Calculated properties

With r2SCAN+SOC, we obtain for Cu4NbRh [F-43m] (remark: doubtful: the average over energy may be far from the value at the Fermi level itself, and can even change the other way) a density of states within about 0.2 eV of the Fermi level of 0.287 states/eV per atom. With rVV10, we obtain for PtS6Zr2 [P-3m1] a hole mass (harmonic mean over directions) of 0.838 m_e, a shear modulus (Hill average) of 27.73 GPa, a Young's modulus (Hill average) of 68.60 GPa, an elastic constant C11 of 146.9 GPa and an elastic constant C12 of 34.56 GPa. With SOGGA, we obtain for Al3SnZn2 [P4/mmm] a volume of 17.2 Å³ per atom. With r2SCAN+D3(BJ), we obtain for O2S [P2_12_12_1] (+4.5% shear deformation between [001] and [010]) (remark: without LO-TO splitting) a top optical phonon of 1334 cm⁻¹. Experiment gives unstrained O2S (Aea2) a highest zone-centre phonon of 1322 cm⁻¹ (infrared absorption). Calculations on Ba2SrCu3O6 [C2/m] (+2.4% biaxial strain in the (100) plane) with DFT-PBEsol yield a volume of 14.6 Å³ per atom. Calculations on AgRh2Y3 [P4/mmm] with DFT-HSE06 yield a density of states within about 0.2 eV of the Fermi level of 0.380 states/eV per atom. Calculations on Ru5Ir [P-62m] with r2SCAN+SOC yield a volume of 13.6 Å³ per atom. With DFT-PBEsol, we obtain for F6NaRu [P312] an elastic constant C44 of 13.84 GPa, a largest spin moment on one atom of 1.724 μB, a Poisson's ratio (Hill average) of 0.298, a longitudinal speed of sound in a polycrystal of 2.917 km/s, a transverse speed of sound in a polycrystal of 1.564 km/s and an elastic Debye temperature of 211.2 K. Calculations on Cd5S2Se2Te2Zn [Cm] with Stillinger-Weber (force field) yield a transverse speed of sound in a polycrystal of 2.324 km/s and an elastic Debye temperature of 254.4 K. Calculations on C4TaTi2W [R3m] with DFT-r2SCAN yield a volume of 10.4 Å³ per atom. Calculations on ClSbSe [P2_1/m] (in the unit cell of AsSeCl) with DD-r2SCANH yield a calculated smallest direct gap of 1.432 eV. With HSEsol+SOC, we obtain for Zn7S2Se3Te2 [R3m] a calculated band gap of 0.91 eV. With DFT-r2SCAN, we obtain for BeZn3Cd2S4Se2 [P1] a hole mass (harmonic mean over directions) of 0.429 m_e, a highest zone-centre vibration of the computed cell of 499.6 cm⁻¹ and an energy of mixing from Be2CdS2Se and Zn2CdS2Se in the Cmc21 structure of 5.094 meV/atom. Calculations on La2RhPd [P4/mmm] with PET-OMat-S (machine-learned potential) yield a shear modulus (Hill average) of 11.96 GPa, a Young's modulus (Hill average) of 34.04 GPa, an elastic constant C11 of 109.1 GPa, an elastic constant C12 of 57.13 GPa, an elastic constant C13 of 55.60 GPa and an elastic constant C33 of 108.9 GPa. Calculations on LaIn2BiTe4 [P2/m] (+2.4% biaxial strain in the (001) plane) with DFT-r2SCAN yield a longest distance from Te to its first shell of neighbours of 3.423 Å and a strain normal to the (001) plane of -2.772 %. Calculations on C2N2VZr3 [P-6m2] with rev-vdW-DF2 yield a density of states within about 0.2 eV of the Fermi level of 0.381 states/eV per atom. Calculations on O4ScTa [I-4m2] with DFT-PBEsol yield a lowest optical phonon at the zone centre (negative if imaginary) of 104.9 cm⁻¹, a mean electronic relative permittivity of 4.757, a long-wavelength refractive index (mean over directions) of 2.181 and a birefringence (extraordinary less ordinary index) of -0.080. Calculations on Si-III (under an applied pressure of 8 GPa) with DFT-r2SCAN yield a volume of 17.0 Å³ per atom. In experiments on Si (Ia-3) at ambient pressure, the volume is 18.26 Å³/atom (diffraction). Calculations on MgSi [Pnma] with r2SCAN+SOC yield a volume of 18.9 Å³ per atom. With DFT-r2SCAN, we obtain for CaN2O2Sc2Sr [Pm] a volume of 16.6 Å³ per atom. Calculations on Na4AlInI6 [C2/m] with DFT-r2SCAN yield an energy of formation of -1.16 eV per atom. Calculations on PdTe5 [P-1] with DFT-r2SCAN yield a volume of 29.3 Å³ per atom. With DFT-HSE06, we obtain for AsCs2F6Rb [Fm-3m] a volume of 21.5 Å³ per atom. Calculations on GeMg2O4 [I-42d] with rigid-ion Morse (force field) yield a shear modulus (Hill average) of 31.61 GPa, a Young's modulus (Hill average) of 86.09 GPa, an elastic constant C11 of 118.1 GPa, an elastic constant C12 of 80.79 GPa, an elastic constant C13 of 110.3 GPa and an elastic constant C33 of 160.8 GPa. Measurements on GeMg2O4 (spinel, Fd-3m) find a shear modulus of 110 GPa (single crystal, 298 K).